Calculated properties

Crystal & Symmetry & System & Theory & Remark & Result & lab value \\
\hline
cubic ScNi & Pm-3m, cubic & - & r2SCAN+rVV10 & - & compression modulus 120 GPa & - \\
tetragonal K2MgSb & P4/nmm, tetragonal & wavelength: 555, thickness: 200 & DFT (PBEsol) & - & minimum plasma energy over polarizations 1.06 eV; intermediate principal plasma energy normalized to the largest 1; transparency bandwidth above the lowest plasmon energy 0.00 eV; reflectance (555 nm) 23 %; quasi-static Q_LSPR (−ε_1/ε_2) at 555 nm 0.00; perceptual lightness L* 56 & - \\
rhombohedral InSiSe3 & R-3, rhombohedral & carriers: electrons & full matrix elements in PBEsol, on HSE06's bands & - & mobility of electrons from a full-matrix-element calculation 530 cm² V⁻¹ s⁻¹ & - \\
hexagonal Ti2Nb & P6/mmm, hexagonal & (10-11)-oriented surface & r2SCAN meta-GGA & - & specific surface energy 2.03 J/m^2 & - \\
cubic Na3AsTe3 & P213, cubic & - & r2SCAN+rVV10 & - & ρ 4.17 g/cm3; ΔE vs. competing phases 10 meV atom⁻¹; cohesive energy (E_coh) 2.71 eV per atom & - \\
tetragonal HfIr3H & P4/mmm, tetragonal & - & r2SCAN, with independent particles & - & film k at 365 nm 3.10; Re(ñ) of the film at 365 nm 3.92 & - \\
CoCr(BO3)2 & R-3 & temperature: 300, mass of: Cr, mass: 69.7 & Boltzmann equation in r2SCAN+U, with Cr's mass set to 69.7 & without scattering by spins & r2SCAN+U Boltzmann-transport lattice thermal conductivity κ_lat at 300 K, averaged over x, y and z, with the mass of one element artificially changed 43.99 W/m·K; κ_L along the highest-κ_L direction with one element's mass modified (BTE, r²SCAN+U, 300 K) 46.61 W/m·K; r2SCAN+U BTE phonon thermal conductivity κ_ph in the direction of poorest heat conduction at 300 K, with one element's atomic mass changed 38.76 W/m·K; max/min anisotropy of κ_lat at 300 K from the r2SCAN+U phonon BTE with mass substitution on one element 1.20; isotopically pure κ_lat at 300 K (orientational average, phonon BTE, r²SCAN+U, mass substitution on one element) 44.66 W/m·K; a-axis phonon thermal conductivity κ_ph at T = 300 K (Boltzmann transport, r2SCAN with Hubbard U, one element's mass artificially changed) 46.61 W/m·K & - \\
hexagonal BaGaAlO4 & P63, hexagonal & - & r2SCAN meta-GGA & - & E_f -2.88 eV per atom & - \\
tetragonal Ta4PtP & P4/mcc, tetragonal & (201)-oriented surface & r2SCAN meta-GGA & - & specific surface energy 2.55 J/m^2 & - \\
rhombohedral germanium selenide & - & wavelength: 1800, thickness: 2500, diameter: 30, bias: 5, gap: HSE06, bands: semilocal & HSE06, with r2SCAN's spin-orbit correction & - & calculated energy gap of the photodiode's absorbing layer 0.60 eV & - \\
orthorhombic LiIn3GaP3TeS & Imm2, orthorhombic & temperature: 300 & r2SCAN+rVV10 & - & maximum directional lattice thermal conductivity at 300 K from the Boltzmann transport equation with r2SCAN 15.34 W/m·K; Tr(κ_L)/3 of the isotopically pure material at 300 K (BTE, r2SCAN functional) 11.19 W/m·K; fractional four-phonon contribution to the inverse lifetime of heat-carrying phonons at 300 K from Boltzmann transport theory at the r2SCAN level 21.9 %; thermal-conductivity-weighted median phonon mean free path at 300 K from r2SCAN BTE calculations 72.7 nm; κ_ph,a (300 K, r2SCAN BTE) 14.29 W/m·K; b-axis lattice thermal conductivity at 300 K from the Boltzmann transport equation with r2SCAN 15.34 W/m·K & - \\
cubic cadmium peroxide & Pa-3, cubic & - & r2SCAN meta-GGA & - & ρ 6.40 g/cm3; ΔE vs. competing phases 177 meV atom⁻¹; cohesive energy (E_coh) 2.92 eV per atom & - \\
orthorhombic CsBiHgS3 & Cmcm, orthorhombic & - & HSEsol & - & volume 28.8 Å³ per atom & - \\
orthorhombic FeAlF5 & Cmcm, orthorhombic & temperature: 300 & Boltzmann equation in r2SCAN+U & - & mode-averaged phonon linewidth normalized by frequency at 300 K in r2SCAN with a Hubbard U correction 4.7 %; off-diagonal share of the phonon thermal conductivity at 300 K in an r2SCAN+U BTE calculation 17.80 % & - \\
rhombohedral Bi4Cr3RhO12 & R3, rhombohedral & - & r2SCAN+U & - & ρ 8.83 g/cm3; ΔE vs. competing phases 31 meV atom⁻¹ & - \\
TiC8 & P6/mmm & - & r2SCAN meta-GGA & - & volume 8.9 Å³ per atom & - \\
Ta16B15 & C2 & - & r2SCAN meta-GGA & - & calculated VBM–CBM gap 0.00 eV & - \\
rhombohedral YBiAl2O6 & R3, rhombohedral & - & DD-RSH-CAM with spin-orbit coupling & - & calculated VBM–CBM gap 4.48 eV & - \\
tetragonal ordered Mg0.8Cd0.2S & I4/m, tetragonal & - & r2SCAN, at 300 K with vibrations & - & mean atomic volume at T = 300 K (r²SCAN, lattice vibrations included) 18.53 Å³ per atom & - \\
tetragonal manganese silicon nitride & I-42d, tetragonal & - & r2SCAN meta-GGA & - & volume 10.6 Å³ per atom & MnSiN2 (Pna21): volume 10.89 Å³/atom (diffraction) \\
hexagonal TiCuSn & P63mc, hexagonal & - & r2SCAN+rVV10 & - & volume 16.6 Å³ per atom & - \\
orthorhombic LuSe2 & Immm, orthorhombic & - & vdW-DF-cx & - & ΔE vs. competing phases 25 meV atom⁻¹; density of states at the Fermi energy 0.31 per eV per atom & - \\
hexagonal OsAl2 & P6222, hexagonal & - & r2SCAN meta-GGA & - & E_f -0.61 eV per atom & - \\
rhombohedral BaCo2(PO4)2 & R-3, rhombohedral & - & r2SCAN+U & - & E_f -2.46 eV per atom & - \\
hexagonal NbTcSi & P-62m, hexagonal & - & r2SCAN meta-GGA & - & magnetization M 0.00 Bohr magnetons per atom & - \\
hexagonal ErHg3 & P63/mmc, hexagonal & (20-21)-oriented surface & r2SCAN meta-GGA & - & specific surface energy 0.75 J/m^2 & - \\
orthorhombic ordered SnTe0.5S0.5 & Pmn21, orthorhombic & - & r2SCAN meta-GGA & - & shear modulus 15 GPa; Young's modulus 37 GPa & - \\
trigonal PbBe15O16 & P3, trigonal & - & r2SCAN meta-GGA & - & shear modulus 111 GPa; Young's modulus 274 GPa & - \\
tetragonal MnAlSi & P4/nmm, tetragonal & - & r2SCAN meta-GGA & - & ρ 5.11 g/cm3; ΔE vs. competing phases -51 meV atom⁻¹; cohesive energy (E_coh) 4.15 eV per atom & - \\
rhombohedral ZnAl4 & R-3m, rhombohedral & - & r2SCAN meta-GGA & - & magnetization M 0.00 Bohr magnetons per atom & - \\
Li2Ga3AlAs2Te4 & P-4m2 & - & r2SCAN+rVV10 & - & magnetization M 0.00 Bohr magnetons per atom & - \\
tetragonal V3B4 & P-4m2, tetragonal & - & r2SCAN meta-GGA & - & shear modulus 259 GPa; Young's modulus 601 GPa & - \\